Measurements on unstrained MgTe (F-43m) find a band gap of 3.5 eV (quoted in the Experimental column of Table 1). HSE06@PBE predicts that NiAs-type MgTe ((101̄0) biaxial strain, ε_∥ = +2%, ε_⊥ = 0) has a computed direct band gap of 2.651 eV.
PBE0 gives ZrLi₈O₆ in #148 a computed direct band gap of 7.576 eV.